Computed values

PBEsol predicts that tetragonal Ta2Be (I4/mcm) has an a-axis length of 5.9884 Å and a unit-cell edge length c of 4.8356 Å. When it is measured, a = 6.01, c = 4.89 Å (C16).

LDA gives layered hexagonal GaN doped with 8.33 cat% B, held flat (epitaxially strained to the (0001) plane of the wurtzite phase at 0% biaxial strain, single Ga44B4N48 SQS) (remark: not checked against measurements) an a-axis lattice parameter of 3.101 Å and a unit-cell edge c of 5.147 Å.

r2SCAN+rVV10 gives wurtzite-structure AlN with 8.33% of its cation sites occupied by Sc ((0001) epitaxial film, +3% biaxial strain, alloy modeled by one Al44Sc4N48 SQS) (remark: not checked against measurements) an a-axis lattice parameter of 3.236 Å and a unit-cell edge c of 4.870 Å.

r2SCAN+rVV10 gives polar orthorhombic (Pca21) HfO2 with C on 3.12% of the cation sites (no applied stress, one SQS realization with cell contents Hf31CO64) (remark: not checked against measurements) an a-axis lattice parameter of 5.230 Å, a unit-cell parameter b of 5.023 Å and a unit-cell edge c of 5.046 Å.

r2SCAN+rVV10 predicts that rutile TiO2–SnO2 with (110) superlattice ordering (space group P-1, 2 cation layers alternating with 2, stress-free, rutile prototype axes with b ≥ a) (remark: not checked against measurements) has a cell length a of 4.685 Å, a b lattice parameter of 4.691 Å, a cell parameter along the c axis of 3.084 Å, a volume per formula unit of 33.89 Å^3 and a maximum deviation of the cell angles from 90° of 0.9 degrees.

LDA gives wurtzite-structure GaN with 8.33% of its cation sites occupied by La ((0001) epitaxial film, +3% biaxial strain, alloy modeled by one Ga44La4N48 SQS) (remark: not checked against measurements) an a-axis lattice parameter of 3.319 Å and a unit-cell edge c of 5.112 Å.

LDA gives zinc-doped cubic rocksalt AlN (12.5% of cation sites) with a compensating nitrogen deficiency of 4.17% of the N sites (no applied stress, one SQS realization with cell contents Al42Zn6N46) (remark: not checked against measurements) an a-axis lattice parameter of 4.050 Å.

r²SCAN gives LaAu (Pnma) (axes b < c < a) an a-axis length of 7.633 Å, a b-axis lattice constant of 4.872 Å and a unit-cell edge length c of 5.939 Å. Experimentally, LaAu (Pnma) has a = 7.605 Å (single crystal, 295 K, single-crystal X-ray diffraction, on the paper's own axes).

r²SCAN predicts that wurtzite-structure ZnO with 25% of its cation sites occupied by Cd (no applied stress, one SQS realization with cell contents Zn36Cd12O48) (remark: not checked against measurements) has an a-axis lattice parameter of 3.330 Å and a unit-cell edge c of 5.321 Å.

LDA gives the Ruddlesden-Popper form of Sr3Ti2O7 ((001) thin film, +0.5% in-plane biaxial strain, I4/mmm, ideal Ruddlesden-Popper setting with a ≤ b) (remark: not checked against measurements) a cell length a of 3.869 Å, a b lattice parameter of 3.869 Å, a cell parameter along the c axis of 19.967 Å, a volume per formula unit of 149.44 Å^3 and an average bond angle at the anions bridging octahedra of 178.4 degrees.

LDA gives polar orthorhombic (Pca21) HfO2 with La on 6.25% of the cation sites and compensating vacancies on 1.56% of the O sites ((001) film at -3% biaxial strain, one quasi-random Hf30La2O63 cell) (remark: not checked against measurements) an a-axis lattice parameter of 5.055 Å, a unit-cell parameter b of 4.853 Å and a unit-cell edge c of 5.161 Å.

r2SCAN+rVV10 gives anatase TiO2 with 1 Zn for Ti and 1 O vacancy in 16 formula units (lowest arrangement found, stress-free, space group Pm, the ideal anatase cell's axes a ≤ b) (remark: not checked against measurements) a cell length a of 3.751 Å, a b lattice parameter of 3.801 Å, a cell parameter along the c axis of 9.710 Å, a volume per formula unit of 34.61 Å^3 and a maximum deviation of the cell angles from 90° of 0.3 degrees.

LDA gives Ca-doped SrTiO3 perovskite (4 Ca replacing Sr per 8 f.u.) (one quasi-random cell, (001) film clamped to the lattice of SrVO3, space group Pm, pseudocubic axes a ≤ b) (remark: not checked against measurements; for one orientation of the dopants) a cell length a of 3.776 Å, a b lattice parameter of 3.776 Å, a cell parameter along the c axis of 3.853 Å and a volume per formula unit of 54.95 Å^3.

HSE06 gives Pca2₁ HfO2 with 18.8% Lu on cation sites, compensated by vacancies on 4.69% of O sites (no applied stress, one SQS realization with cell contents Hf26Lu6O61) (remark: not checked against measurements; the polar phase is strongly distorted; a more distorted form of the stress-free polar phase is lower) an a-axis lattice parameter of 5.213 Å, a unit-cell parameter b of 5.084 Å and a unit-cell edge c of 5.132 Å.

r²SCAN predicts that planar-constrained hexagonal h-AlN with 8.33% of the cations replaced by Ca and 8.33% by Si (epitaxially strained to the (0001) plane of the wurtzite phase at -2% biaxial strain, single Al40Ca4Si4N48 SQS) (remark: not checked against measurements) has an a-axis lattice parameter of 3.082 Å and a unit-cell edge c of 4.745 Å.

HSE06 gives polar orthorhombic (Pca21) Hf0.25Zr0.75O2 with Sc on 6.25% of the cation sites and compensating vacancies on 1.56% of the O sites (stress-free, one quasi-random Zr23Hf7Sc2O63 cell) (remark: not checked against measurements) an a-axis lattice parameter of 5.253 Å, a unit-cell parameter b of 5.052 Å and a unit-cell edge c of 5.087 Å.

LDA gives wurtzite-type GaN with calcium substituted on 25% and zirconium on 25% of the cation sites (no applied stress, one SQS realization with cell contents Ga24Ca12Zr12N48) (remark: not checked against measurements) an a-axis lattice parameter of 3.437 Å and a unit-cell edge c of 5.197 Å.

LDA gives perovskite SrTiO3 with 1 Zr for Ti in 4 formula units ((001) film clamped to the lattice of SrMoO3, space group P1, pseudocubic axes a ≤ b) (remark: not checked against measurements; for one orientation of the dopants) a cell length a of 3.919 Å, a b lattice parameter of 3.919 Å, a cell parameter along the c axis of 3.922 Å, a volume per formula unit of 60.23 Å^3, an average bond angle at the anions bridging octahedra of 165.0 degrees and a maximum deviation of the cell angles from 90° of 0.2 degrees.

r²SCAN gives NaCl-type Al0.83Sc0.17N with Y substituting 12.5% of the cations (no applied stress, one SQS realization with cell contents Al34Sc8Y6N48) (remark: not checked against measurements) an a-axis lattice parameter of 4.278 Å.

RPBE gives hexagonal BaPt (P6_3/mmc) an a-axis length of 5.177 Å and a unit-cell edge length c of 5.557 Å. As measured, it has a = 5.057, c = 5.42 Å (293 K, diffraction).

r²SCAN predicts that B1-phase AlN with Ca occupying 8.33% and Si occupying 8.33% of cation sites (no applied stress, one SQS realization with cell contents Al40Ca4Si4N48) (remark: not checked against measurements) has an a-axis lattice parameter of 4.105 Å.

LDA predicts that layered h-ZnO (constrained flat) with 25% Mg on the cation sublattice and the dopants restricted to every other c-plane (supercell of Zn36Mg12O48, σ_ij = 0 for all components) (remark: not checked against measurements) has an a-axis lattice parameter of 3.403 Å and a unit-cell edge c of 4.313 Å.

PBEsol gives perovskite SrTiO3 with 1 La for Sr and 1 Al for Ti in 4 formula units (lowest arrangement found, (001) film at +3% biaxial strain, space group P1, pseudocubic axes a ≤ b) (remark: not checked against measurements; for one orientation of the dopants) a cell length a of 3.976 Å, a b lattice parameter of 3.976 Å, a cell parameter along the c axis of 3.785 Å, a volume per formula unit of 59.82 Å^3, an average bond angle at the anions bridging octahedra of 167.0 degrees and a maximum deviation of the cell angles from 90° of 0.1 degrees.

LDA predicts that rutile TiO2 with 1 Ti replaced by Hf in a supercell of 8 formula units ((001) film, -2% biaxial strain, space group C2/m, ideal rutile axes with a ≤ b) (remark: not checked against measurements) has a cell length a of 4.495 Å, a b lattice parameter of 4.495 Å, a cell parameter along the c axis of 2.996 Å, a volume per formula unit of 30.27 Å^3 and a maximum deviation of the cell angles from 90° of 0.4 degrees.